Computed values

TeP2O6F2 in P-3, two-dimensional (2D) nanosheet, number of layers: 2 / rev-vdW-DF2 / E_vac − E_CBM 3.82 eV
YNi2Ga in P63/mmc, neutral C in an interstitial position (C_i), cell size N_atoms = 32 / HSE06 / density of states N(E) averaged over approximately EF ± 0.4 eV 0.451 states/eV per atom
In3GaAl2N6 in C2, (100) surface, 9.9 Å film / MS0 / theoretical energy gap 1.09 eV
V4CrMn in P4/mmm / HISS / density of states N(E) averaged over approximately EF ± 0.4 eV 0.610 states/eV per atom
Ga2AlB2As5 in Cm, (010) surface, 7.4 Å film / HISS / ionization potential (IP) 5.81 eV
Ba2Cu4SnSb3 in P-4m2, neutral vacant Sb site (VSb) (5-fold site), cell size N_atoms = 30 / r²SCAN / density of states N(E) averaged over approximately EF ± 0.4 eV 0.360 states/eV per atom
TaCo2In in Fm-3m, (110) surface, 8.6 Å film / r²SCAN / E_surf 2.22 J/m2
In7GaAs5Sb3 in Pm, neutral As vacancy (site 5 of 5), 32-atom cell, from the pure elements / HSE06 (remark: doubtful: it includes the strain energy of another functional's geometry) / energy of formation 2.78 eV
Ba2Ga3Al4Ge in P-4m2, neutral Ga vacancy (4-fold site), 40-atom cell / r²SCAN / mean outward displacement of first-shell atoms from the defect site 0.021 Å / maximum host-atom displacement 0.073 Å
Ba2AuCuAs2 in P-6m2, (11-20) face, film thickness 6.6 Å / r²SCAN / ⟨dNN⟩ 2.711 Å / vertical distance between the film's topmost and bottommost nuclei 4.851 Å / shortest interatomic distance 2.375 Å
Rb₂NiCl₅ in I4mm, no. 107, K on the Rb site, 1 of 8 replaced / WC / cell spin magnetic moment 4 μ_B / maximum local spin moment 0.693 μ_B
tetragonal perovskite SnTiO3 in P4mm, Al substituting for Sn, 25% Al / HSE06 / theoretical maximum bandgap in the neighbourhood of the Fermi energy 1.630 eV / theoretical HOMO-LUMO gap 0.640 eV / cell spin magnetic moment 1 μ_B / maximum local spin moment 0.280 μ_B [measured: undoped SnTiO3 (R-3): band gap 1.82 eV (powder, diffuse reflectance)]
Ag3AsSe4 in Pmn21, (100) face, film thickness 4.0 Å / r²SCAN / E_surf 0.39 J/m2
TiVO3 in R3c / r²SCAN (remark: not the ground state) / formation energy -3.00 eV per atom
2H-copper(I) aluminate in P63/mmc, substitutional Ru impurity at the Al site (RuAl), 5.56% Ru doping / PBEsol+DMFT / max. long-lived d moment (PM state) 0.911 μ_B / largest unscreened (instantaneous) d-shell local moment 1.342 μ_B
C15 TiCo2 in Fd-3m, Ir substituting for Co, 1 in 16 / r2SCAN+rVV10 / density of states N(E) averaged over approximately EF ± 0.4 eV 1.310 states/eV per atom
TaV2Ga in P4/mmm / GGA-PBEsol / density of states N(E) averaged over approximately EF ± 0.4 eV 0.828 states/eV per atom / shear modulus (VRH average) 88.09 GPa / Young's modulus (Voigt–Reuss–Hill average) 228.2 GPa / single-crystal elastic constant C11 292.3 GPa / single-crystal elastic constant C12 151.9 GPa / single-crystal elastic constant C13 120.0 GPa
MoGaO4 in I41md / MACE-MPA-0 (machine-learned potential) / single-crystal elastic constant C44 77.68 GPa / isotropic Poisson ratio (VRH) 0.312 / aggregate compressional wave velocity VP 7.109 km/s / polycrystalline transverse sound velocity 3.714 km/s / Debye temperature (elastic) 553.9 K
Zr5Se4 in I4/m, (110) face, film thickness 7.3 Å / r2SCAN+SOC / electron work function 3.47 eV
Ca5Mg in P-62m, neutral vacant Ca site (VCa) (next to 9 Ca and 3 Mg), 36-atom simulation cell, Mg-rich chemical potentials / PET-OMat-S (machine-learned potential) / energy of formation 0.81 eV
LaCoGa6 in P4/mmm, substitutional Al impurity at the Ga site (AlGa) (next to 2 Co and 3 Ga), substitution level 1/24 / LDA (remark: doubtful: it includes the strain energy of another functional's geometry) / substitution energy -0.19 eV
barium fluorotitanate, (11-20)-oriented film, approximately 7 Å thick / LDA / ionization potential (IP) 9.51 eV
L10 CoPt in P4/mmm, In substituting for Pt, 12.5% In / PBEsol+DMFT / max. long-lived d moment (PM state) 1.389 μ_B / largest unscreened (instantaneous) d-shell local moment 1.823 μ_B
Mn3Al3Si2Ge in Fmm2 / r²SCAN / shear modulus (VRH average) 144.3 GPa / Young's modulus (Voigt–Reuss–Hill average) 342.2 GPa / mixing enthalpy with respect to I4mm MnAlSi and I4mm MnAlGe 8.312 meV/atom / isotropic Poisson ratio (VRH) 0.186 / aggregate compressional wave velocity VP 8.111 km/s / polycrystalline transverse sound velocity 5.039 km/s